* PbPtSe$_3$ (space group #63): r2SCAN+rVV10 volume 23.1 Å³/atom
* Ta7WGe8As8 (space group P4mm): r²SCAN volume 16.8 Å³/atom
* Y3ScO6 (space group R-3): r²SCAN volume 14.1 Å³/atom
* InWN$_2$ (space group #187): r²SCAN volume 13.1 Å³/atom
* TiTa$_4$N$_6$ (space group #182): GGA-PBEsol volume 10.7 Å³/atom
* BaSi$_7$P$_{10}$ (space group #1): r²SCAN volume 20.6 Å³/atom
* SmRhIn (space group #189): r²SCAN volume 21.8 Å³/atom [observed: volume 21.57 Å³/atom (diffraction)]
* Ra7BaPd2Te2 (space group P3m1): r2SCAN+rVV10 volume 52.4 Å³/atom